ZrTa3Pt2Ge4 (P1), P1 order with 44% unlike pairs by r²SCAN+D3(BJ)-ATM (remark: doubtful: it includes the strain energy of another functional's geometry) => ΔHf -0.47 eV atom⁻¹
Au1 Cl4 Rb1 (P21/c) by PBEsol => ΔHf -0.99 eV atom⁻¹; vs experimental value: Au1 Cl4 Rb1 (C2/c): formation enthalpy = -614 kJ/mol (isoperibol solution calorimetry)
ordered Hf2.5Zr0.5C (C2) by PBEsol => ΔHf -0.46 eV atom⁻¹
O10 Sn3 Sr4 (I4/mmm) by r²SCAN+rVV10 (remark: doubtful: it includes the strain energy of another functional's geometry) => ΔHf -2.64 eV atom⁻¹
Ag2ZnGeSSe3 (Cm) by PET-OMAD-S+D3(BJ) (machine-learned potential) => ΔHf -0.24 eV atom⁻¹
Co4PtNi3 (C2/m) by MACE-MPA-0 (machine-learned potential) => ΔHf 0.01 eV atom⁻¹
Al1 As1 B3 N3 (P-6m2) by RPA@r²SCAN => ΔHf 1.94 eV atom⁻¹
Cu4 Ru1 Ta1 (F-43m) by PBEsol => ΔHf -0.02 eV atom⁻¹
Co1 Pd1 Ti6 (I4/mmm) by HSE06 => ΔHf -0.15 eV atom⁻¹
Cl2 Fr3 H1 (P-3m1) by r2SCAN => ΔHf -1.50 eV atom⁻¹
Sc5Ni (P63/mmc) by BLYP (remark: doubtful: it includes the strain energy of another functional's geometry) => ΔHf -0.05 eV atom⁻¹
Al1 Co8 Fe4 Si3 (Pm-3m) by PBEsol => ΔHf -0.40 eV atom⁻¹
Mo1 S2 Te2 Ti1 (P-6m2) by r²SCAN+rVV10 => ΔHf -0.85 eV atom⁻¹
TeAsI (C2/m) by rev-vdW-DF2 => ΔHf -0.27 eV atom⁻¹
Co4 Rh1 Ta1 (F-43m) by optB88-vdW => ΔHf -0.18 eV atom⁻¹
Bi3 In5 S3 (Pmm2) by PET-OMAD-S (machine-learned potential) => ΔHf -0.14 eV atom⁻¹
ordered GaTe0.25S0.75 (Pm), ordering with P1 symmetry, 39% of pairs unlike by rev-vdW-DF2 => ΔHf -0.60 eV atom⁻¹
Ag1 In5 (I4/mcm) by PET-MAD-S 1.6 (machine-learned potential) => ΔHf -0.01 eV atom⁻¹
Hg1 Mg2 Se2 Te1 (Cmc21) by HSE06 => ΔHf -0.96 eV atom⁻¹
In2 O4 Sr1 (C2/m) by rev-vdW-DF2 (remark: doubtful: it relaxed to a cell whose proportions differ from the given one's by over 8%) => ΔHf -2.00 eV atom⁻¹
La5 O12 Si2 (C2/m) by HSE06 => ΔHf -3.13 eV atom⁻¹
Ag1 Au1 S1 Se2 Si1 (P21) by HSE06 => ΔHf -0.37 eV atom⁻¹
Ag4 Ca1 P2 (R-3m) by PBEsol => ΔHf -0.28 eV atom⁻¹
Al1 Ga1 P1 Ta6 (P-6) by HSE06 => ΔHf -0.50 eV atom⁻¹